{"compound": "MnPd2In", "space_group": "Fm-3m, No. 225", "system": "pressure: 5 GPa", "method": "DFT (PBEsol)", "density of electronic states g(E) within roughly 0.2 eV on either side of the Fermi level [states/eV per atom]": 0.470, "mean Fermi velocity ⟨v_F⟩ [10⁵ m/s]": 6.859, "spin polarisation in the vicinity of the Fermi level [%]": -22.60, "max. atomic spin moment m_s [μ_B]": 3.801, "measured": "MnPd2In (Fm-3m) at ambient pressure: ordered moment 4.3 μB (for Mn, by neutron diffraction)"}
{"compound": "HfSn2", "space_group": "Cmcm, No. 63", "system": "-2.25% biaxial (001) strain at constant perpendicular cell length", "method": "optPBE-vdW", "density of electronic states g(E) within roughly 0.2 eV on either side of the Fermi level [states/eV per atom]": 0.377, "E_strained − E_unstrained [meV atom⁻¹]": 13.49, "mean in-plane stress (negative in compression) [GPa]": -4.310}
{"compound": "La2Rh", "space_group": "R-3m", "system": "-2.4% biaxial strain in the (0001) plane", "method": "HSE06 hybrid DFT", "density of electronic states g(E) within roughly 0.2 eV on either side of the Fermi level [states/eV per atom]": 0.859, "mean Fermi velocity ⟨v_F⟩ [10⁵ m/s]": 3.900, "E_strained − E_unstrained [meV atom⁻¹]": 7.380, "mean in-plane stress (negative in compression) [GPa]": -1.571}
{"compound": "Mo4AuC2As", "space_group": "P-6m2, No. 187", "system": "with the lattice vectors of Ta4AuC2As", "method": "DFT-LDA", "density of electronic states g(E) within roughly 0.2 eV on either side of the Fermi level [states/eV per atom]": 0.664}
{"compound": "Zr2Ni2Si", "space_group": "Immm", "method": "vdW-DF2", "density of electronic states g(E) within roughly 0.2 eV on either side of the Fermi level [states/eV per atom]": 0.893}
{"compound": "TaMo", "space_group": "C2/m, No. 12", "method": "r²SCAN+SOC", "density of electronic states g(E) within roughly 0.2 eV on either side of the Fermi level [states/eV per atom]": 0.628}
{"compound": "MgYAuGa", "space_group": "F-43m, No. 216", "system": "+1% uniaxial strain parallel to [110]", "method": "r2SCAN meta-GGA", "remark": "doubtful", "density of electronic states g(E) within roughly 0.2 eV on either side of the Fermi level [states/eV per atom]": 0.319, "mean Fermi velocity ⟨v_F⟩ [10⁵ m/s]": 8.827}
{"compound": "La4Pd2Zn2BC", "space_group": "I4/mmm, No. 139", "system": "-2.4% uniaxial strain parallel to [100]", "method": "rVV10", "density of electronic states g(E) within roughly 0.2 eV on either side of the Fermi level [states/eV per atom]": 0.669}
{"compound": "HfPdNi2Ge2", "space_group": "P4mm, No. 99", "system": "(001) biaxial strain, ε = +3%", "method": "revTPSS", "density of electronic states g(E) within roughly 0.2 eV on either side of the Fermi level [states/eV per atom]": 0.919}
{"compound": "Au2CrO2", "space_group": "P-3m1, No. 164", "method": "r2SCAN meta-GGA", "remark": "doubtful", "density of electronic states g(E) within roughly 0.2 eV on either side of the Fermi level [states/eV per atom]": 0.362}
{"compound": "Au2Zn", "space_group": "Cmc21, No. 36", "method": "HISS", "density of electronic states g(E) within roughly 0.2 eV on either side of the Fermi level [states/eV per atom]": 0.220}
{"compound": "ZrIn2Al", "space_group": "I4/mmm, No. 139", "method": "HSE06 hybrid DFT", "density of electronic states g(E) within roughly 0.2 eV on either side of the Fermi level [states/eV per atom]": 0.270, "mean Fermi velocity ⟨v_F⟩ [10⁵ m/s]": 8.004, "G_VRH [GPa]": 67.18, "Young's modulus E in the Hill approximation [GPa]": 162.5, "elastic tensor component C11 [GPa]": 165.5, "elastic tensor component C12 [GPa]": 82.25}
{"compound": "BaNi2Cd", "space_group": "R-3m", "system": "on the lattice of BaRh2Cd", "method": "DFT (PBEsol)", "density of electronic states g(E) within roughly 0.2 eV on either side of the Fermi level [states/eV per atom]": 0.737, "mean Fermi velocity ⟨v_F⟩ [10⁵ m/s]": 4.245}
{"compound": "InSnBi", "space_group": "F-43m", "method": "HSE06 hybrid DFT", "density of electronic states g(E) within roughly 0.2 eV on either side of the Fermi level [states/eV per atom]": 0.317, "mean Fermi velocity ⟨v_F⟩ [10⁵ m/s]": 7.312}
{"compound": "WTi", "space_group": "Fd-3m, No. 227", "method": "HSE03", "density of electronic states g(E) within roughly 0.2 eV on either side of the Fermi level [states/eV per atom]": 1.162}
{"compound": "Hf2InN", "space_group": "P63/mmc", "system": "+3% biaxial strain in the (11-20) plane", "method": "WC", "density of electronic states g(E) within roughly 0.2 eV on either side of the Fermi level [states/eV per atom]": 0.374}
{"compound": "Mg6AuZn", "space_group": "I4/mmm, No. 139", "method": "r2SCAN meta-GGA", "density of electronic states g(E) within roughly 0.2 eV on either side of the Fermi level [states/eV per atom]": 0.349}
{"compound": "LaPt4Al3", "space_group": "R-3m", "method": "rev-vdW-DF2", "density of electronic states g(E) within roughly 0.2 eV on either side of the Fermi level [states/eV per atom]": 0.280}
{"compound": "SrPt4Ag", "space_group": "F-43m, No. 216", "system": "with the lattice vectors of CaPt4Ag", "method": "MS-B86bl", "density of electronic states g(E) within roughly 0.2 eV on either side of the Fermi level [states/eV per atom]": 0.542}
{"compound": "CoNiTe2O2", "space_group": "P4mm, No. 99", "system": "(001) biaxial strain, ε = +2.4%", "method": "LDA+U", "density of electronic states g(E) within roughly 0.2 eV on either side of the Fermi level [states/eV per atom]": 0.631, "spin polarisation in the vicinity of the Fermi level [%]": -26.86, "max. atomic spin moment m_s [μ_B]": 2.336}
{"compound": "Ti5Rh", "space_group": "P4/mmm, No. 123", "method": "vdW-DF-cx", "density of electronic states g(E) within roughly 0.2 eV on either side of the Fermi level [states/eV per atom]": 1.270}
{"compound": "HfPtNiIn", "space_group": "F-43m, No. 216", "method": "r2SCAN meta-GGA", "density of electronic states g(E) within roughly 0.2 eV on either side of the Fermi level [states/eV per atom]": 0.594, "mean Fermi velocity ⟨v_F⟩ [10⁵ m/s]": 4.820}
{"compound": "SnTe", "space_group": "Cmc21, No. 36", "method": "DFT-LDA", "density of electronic states g(E) within roughly 0.2 eV on either side of the Fermi level [states/eV per atom]": 0.052}
{"compound": "Pt2Al3", "space_group": "I4/mmm, No. 139", "system": "with the lattice vectors of Co2Al3", "method": "rev-vdW-DF2", "density of electronic states g(E) within roughly 0.2 eV on either side of the Fermi level [states/eV per atom]": 0.204}
{"compound": "V6Sn2O", "space_group": "Fm-3m, No. 225", "method": "SG4", "density of electronic states g(E) within roughly 0.2 eV on either side of the Fermi level [states/eV per atom]": 1.489}
{"compound": "CsDyS2", "space_group": "P63/mmc, No. 194", "method": "MS-B86bl", "density of electronic states g(E) within roughly 0.2 eV on either side of the Fermi level [states/eV per atom]": 1.111, "spin polarisation in the vicinity of the Fermi level [%]": -99.70, "max. atomic spin moment m_s [μ_B]": 4.702}
{"compound": "BP", "space_group": "P-6m2, No. 187", "method": "DFT-LDA", "density of electronic states g(E) within roughly 0.2 eV on either side of the Fermi level [states/eV per atom]": 0.306, "mean Fermi velocity ⟨v_F⟩ [10⁵ m/s]": 14.23, "energy relative to zinc blende [meV atom⁻¹]": 1275}
{"compound": "InB3P2Sb2", "space_group": "Cmm2, No. 35", "method": "r2SCAN meta-GGA", "density of electronic states g(E) within roughly 0.2 eV on either side of the Fermi level [states/eV per atom]": 0.418}
{"compound": "Ti2CuAl5", "space_group": "P4/mmm", "method": "rSCAN", "density of electronic states g(E) within roughly 0.2 eV on either side of the Fermi level [states/eV per atom]": 0.870}
{"compound": "δ-Al3Ni2", "system": "-3% uniaxial strain parallel to [11-20]", "method": "DFT-LDA", "density of electronic states g(E) within roughly 0.2 eV on either side of the Fermi level [states/eV per atom]": 0.260, "E_strained − E_unstrained [meV atom⁻¹]": 8.503, "uniaxial stress (tension positive) [GPa]": -6.940}
{"compound": "MoAs", "space_group": "P-6m2", "system": "-3% uniaxial strain along [0001], other dimensions held", "method": "HSEsol+SOC", "density of electronic states g(E) within roughly 0.2 eV on either side of the Fermi level [states/eV per atom]": 0.353, "mean Fermi velocity ⟨v_F⟩ [10⁵ m/s]": 6.582}
{"compound": "Ba2MgAl7", "space_group": "P-4m2, No. 115", "method": "HSE06 hybrid DFT", "remark": "doubtful", "density of electronic states g(E) within roughly 0.2 eV on either side of the Fermi level [states/eV per atom]": 0.232}